{"compound": "CrB-type BMo (100) surface", "system": "7.8 Å thick film", "method": "AM05", "remark": "doubtful: it includes the strain energy of another functional's geometry", "surface energy per unit area [J/m²]": 4.25}
{"compound": "FeMnO6Sc2", "space_group": "R-3, #148", "method": "CHGNet 0.3.0 (machine-learned potential)", "remark": "not the ground state", "V/N [A^3/atom]": 11.4}
{"compound": "La2O9W2", "space_group": "P-1, #2", "system": "point defect Bi_{W} (5-fold site), site fraction 1/4", "method": "HSE", "remark": "doubtful: two programs disagree under PBEsol", "substitution energy [eV]": 8.18}
{"compound": "AsTe2Y3", "space_group": "P-3m1, #164", "system": "point defect V_{Te}[0], vs. pure elements, 54 atoms/cell", "method": "GGA-PBEsol", "formation energy E_f [eV]": 3.46}
{"compound": "In2PdZr (110) surface", "space_group": "P4/mmm, #123", "system": "4.5 Å thick film", "method": "GGA-PBEsol", "surface energy per unit area [J/m²]": 1.26}
{"compound": "Ag6SbSn", "space_group": "Pmm2, #25", "method": "PET-OMat-S (machine-learned potential)", "mixing energy relative to Ag3Sn and Ag3Sb in the Pmmn structure [meV per atom]": -4.004}
{"compound": "Hf2TaSe6", "space_group": "R-3", "system": "sheet, 3 layers", "method": "HSEsol", "density of states within about 0.2 eV of the Fermi energy [states/eV per atom]": 0.342}
{"compound": "ordered Sn0.25Ge0.75O2", "space_group": "C2, #5", "method": "HISS", "calculated largest spacing between adjacent energy levels near the Fermi level [eV]": 6.125, "calculated E_LUMO − E_HOMO [eV]": 6.125}
{"compound": "α-MoO3", "method": "HSE", "calculated largest spacing between adjacent energy levels near the Fermi level [eV]": 3.276, "calculated E_LUMO − E_HOMO [eV]": 3.276, "experiment": "band gap = 3.2 eV (orthorhombic alpha-MoO3)"}
{"compound": "CdHg5Se6", "space_group": "P31m, #157", "method": "vdW-DF2", "mixing energy relative to CdSe and HgSe in the P63mc structure [meV per atom]": -2.715}
{"compound": "Au2Ca3In8Ir2Sr", "space_group": "Cm, #8", "method": "PET-OMat-S (machine-learned potential)", "bulk modulus B0 [GPa]": 58}
{"compound": "AcCsS2 (11-20) surface", "space_group": "R3m, #160", "system": "6.6 Å thick film", "method": "r²SCAN+rVV10", "valence band maximum below the vacuum level [eV]": 4.01}